Simulation summary

compound & symmetry & functional & result & expt. \\
\hline
alpha-SnS & - & HSE06+D3 & a-axis lattice constant 10.962 Å; b 3.937 Å; unit cell dimension c 4.273 Å & a = 11.201, b = 3.988, c = 4.332 Å (powder XRD, on the paper's own axes) \\
URu2Si2 & I4/mmm, No. 139 & r²SCAN+rVV10 & binding energy per atom relative to free atoms 6.61 eV/atom & - \\